DFT results

crystal & space group & theory & remark & result & experiment \\
\hline
Sr7CaTa6V2O24 & R32 & r²SCAN & - & maximum local magnetic moment 1.84 μ_B; magnetic polarization J 0.09 T; unsigned degree of spin polarisation at E$_F$ 100 %; lowest energy among non-FM spin configurations, referenced to FM 10 meV per magnetic atom & - \\
Co$_2$MnScSi$_2$ & P2$_1$/m, #11 & r²SCAN & - & maximum local magnetic moment 3.58 μ_B; magnetic polarization J 0.00 T; unsigned degree of spin polarisation at E$_F$ 0.00 %; lowest energy among non-FM spin configurations, referenced to FM -31 meV per magnetic atom & - \\
Mn$_2$SrO$_3$ & Cmc2$_1$, #36 & r2SCAN+U & - & maximum local magnetic moment 3.96 μ_B; magnetic polarization J 0.00 T; lowest energy among non-FM spin configurations, referenced to FM -90 meV per magnetic atom & - \\
Y2MnTe7 & Cmcm & r2SCAN+rVV10 & - & maximum local magnetic moment 4.18 μ_B; magnetic polarization J 0.00 T; unsigned degree of spin polarisation at E$_F$ 0.00 %; lowest energy among non-FM spin configurations, referenced to FM -398 meV per magnetic atom & - \\
NpLaO$_4$ & R$\bar{3}$m, #166 & r2SCAN+U & the magnetic order is undecided & maximum local magnetic moment 1.83 μ_B; magnetic polarization J 0.28 T; lowest energy among non-FM spin configurations, referenced to FM 0.0 meV per magnetic atom & - \\
MnSmB$_4$ & Cmmm, #65 & r²SCAN & 4f moments left out & maximum local magnetic moment 2.47 μ_B; magnetic polarization J 0.00 T; unsigned degree of spin polarisation at E$_F$ 0.00 %; lowest energy among non-FM spin configurations, referenced to FM -38.6 meV per magnetic atom & - \\
Fe$_4$PbSr$_4$Ba$_2$O$_{10}$Br$_6$ & P$\bar{4}$m2, #115 & r2SCAN+U & - & maximum local magnetic moment 3.80 μ_B; magnetic polarization J 0.00 T; lowest energy among non-FM spin configurations, referenced to FM -271 meV per magnetic atom & - \\
Ni$_3$Co & P$\bar{6}$m2, #187 & r²SCAN & - & maximum local magnetic moment 2.01 μ_B; magnetic polarization J 1.12 T; unsigned degree of spin polarisation at E$_F$ 75 %; lowest energy among non-FM spin configurations, referenced to FM 24 meV per magnetic atom & Co0.25Ni0.75 (alloy, fcc, Fm-3m): saturation moment per atom 0.876 μB (298 K); Ni3Co (alloy, Fm-3m): ordered moment 1.9 μB (for Co, neutron diffuse scattering) \\
FeGa$_2$P$_3$O$_{12}$ & Cmcm, #63 & r2SCAN+U & - & maximum local magnetic moment 3.99 μ_B; magnetic polarization J 0.00 T; lowest energy among non-FM spin configurations, referenced to FM -4 meV per magnetic atom & - \\
TiMnBi$_2$O$_6$ & P2$_1$, #4 & r²SCAN & - & maximum local magnetic moment 3.93 μ_B; magnetic polarization J 0.00 T; lowest energy among non-FM spin configurations, referenced to FM -24 meV per magnetic atom & - \\
Ni$_3$O$_4$ & Cmmm, #65 & r2SCAN+U & - & maximum local magnetic moment 1.66 μ_B; magnetic polarization J 0.00 T; lowest energy among non-FM spin configurations, referenced to FM -105.4 meV per magnetic atom & - \\
FeTaO4 & P21/c & r2SCAN+U & - & maximum local magnetic moment 4.02 μ_B; magnetic polarization J 0.00 T; lowest energy among non-FM spin configurations, referenced to FM -92 meV per magnetic atom & FeTaO4 (P42/mnm): ordered moment 2.96 μB (for Fe, 77 K) \\
YB & P6/mmm & r2SCAN+rVV10 & - & maximum local magnetic moment 0.15 μ_B; magnetic polarization J 0.16 T; unsigned degree of spin polarisation at E$_F$ 29 %; lowest energy among non-FM spin configurations, referenced to FM 10.7 meV per magnetic atom & - \\
Mn$_3$CoN$_4$ & Pm$\bar{3}$m, #221 & r²SCAN & - & maximum local magnetic moment 3.17 μ_B; magnetic polarization J 0.45 T; unsigned degree of spin polarisation at E$_F$ 5 %; lowest energy among non-FM spin configurations, referenced to FM -85 meV per magnetic atom & - \\
Mn2Mo3O8 & P63mc & r2SCANh & - & maximum local magnetic moment 4.16 μ_B; magnetic polarization J 0.00 T; lowest energy among non-FM spin configurations, referenced to FM -17 meV per magnetic atom & ordered moment 4.2 μB (for Mn, 2 K, neutron powder diffraction) \\
Mn$_{10}$Co$_3$N$_{13}$ & C2/m, #12 & r²SCAN & - & maximum local magnetic moment 3.18 μ_B; lowest energy among non-FM spin configurations, referenced to FM -87 meV per magnetic atom & - \\